Simulation summary

When Co3NiSi8 (Pm-3m) (-4.5% biaxial strain in the (110) plane) is calculated with r2SCAN+rVV10, the mean atomic volume is 11.8 Å3/atom.

When Ga2AlN3 (P3m1, no. 156) (under an applied pressure of 16 GPa) is calculated with GLLB-SC, the m_e* is 0.28 m₀.

We ran SevenNet-0 (machine-learned potential) on Bi3V3N8 (Pm, no. 6) (+2.4% uniaxial deformation along [100]) (remark: doubtful: it relaxed to a cell whose proportions differ from the given one's by over 8%) and found that its total energy per atom referenced to zero strain is -3.809 meV atom⁻¹ and its stress along the uniaxial loading direction (positive for tension) is -0.326 GPa.

We ran DFT-PBE on zinc metavanadate (C2, no. 5) and found that its mean atomic volume is 14.1 Å3/atom. In the lab, it shows a volume of 11.07 Å³/atom (diffraction).

When ordered Ta0.5Nb0.5C (R-3m, no. 166) ((0001) in-plane biaxial strain of +3%, no out-of-plane cell relaxation) is calculated with r2SCAN+D3(BJ), the density of states within about 0.2 eV of the Fermi energy is 0.347 states/eV per atom, the Fermi velocity averaged over the Fermi surface is 7.304 10⁵ m/s, the total energy per atom referenced to zero strain is 46.25 meV atom⁻¹ and the average in-plane stress (σ_xx + σ_yy)/2 (tensile > 0) is 20.76 GPa.

When ordered In0.5Ga0.5P0.5Sb0.5 (P3m1, no. 156) is calculated with DFT-PBEsol, the mean atomic volume is 26.8 Å3/atom.

When a sheet of ferrous iodide (uniaxial Δa/a_0 = -1%, with a the shortest lattice vector) is calculated with DFT-PBEsol, the net spin moment is 1.33 μB per atom.

When AgMnF3 (R-3, no. 148) is calculated with PBE+U, the mean atomic volume is 15.5 Å3/atom.